{"compound": "PbCaTi2O6", "space_group": "P4/mmm", "method": "rev-vdW-DF2", "remark": "doubtful: it includes the strain energy of another functional's geometry", "formation enthalpy [eV atom⁻¹]": -2.93}
{"compound": "rutile F₂Mg", "space_group": "P4₂/mnm", "system": "-0.8% biaxial strain in the (001) plane", "method": "PBE", "average volume per atom [Å³ per atom]": 11.2, "experimental value": "unstrained F2Mg (P42/mnm): volume 10.88 Å³/atom (diffraction)"}
{"compound": "Bi", "space_group": "P4/nmm", "system": "at 1 GPa", "method": "PBEsol", "density of states within about 0.2 eV of the Fermi energy [states/eV per atom]": 0.550}
{"compound": "C₄Ti₂WZr", "space_group": "R-3m", "system": "+3% biaxial strain in the (0001) plane", "method": "revPBE", "density of states within about 0.2 eV of the Fermi energy [states/eV per atom]": 0.323}